DFT-r2SCAN run on Ba2Ga3Ge (space group #69) finished: electrons per atom (filled shells, Ba 5p) = 6.0, band centre from the Fermi level (filled shells, Ba 5p) = -13.72 eV, electrons per atom (filled shells, Ga 4s) = 1.2, band centre from the Fermi level (filled shells, Ga 4s) = -6.49 eV, electrons per atom (filled shells, Ga 4p) = 2.6, band centre from the Fermi level (filled shells, Ga 4p) = -2.37 eV
DFT-HSE06 run on Sn5SeS4 (space group #139) finished: theoretical band gap = 0.00 eV; vs experiment: SnS0.8Se0.2 (alloy, orthorhombic, Pnma): smallest direct gap = 1.2 eV (film, UV-Vis transmission)
r2SCAN+rVV10 run on SrLaCuSe3 (space group #62) finished: volume = 24.9 Å³/atom
r2SCAN+U run on Sr6MgW4O18 (space group #1) finished: gap slope with pressure = -15.6 meV/GPa, theoretical gap slope with log volume = 1.33 eV, theoretical least direct gap slope with log volume = 1.57 eV, log moment slope with log volume = 0.10, hydrostatic bulk modulus = 85.3 GPa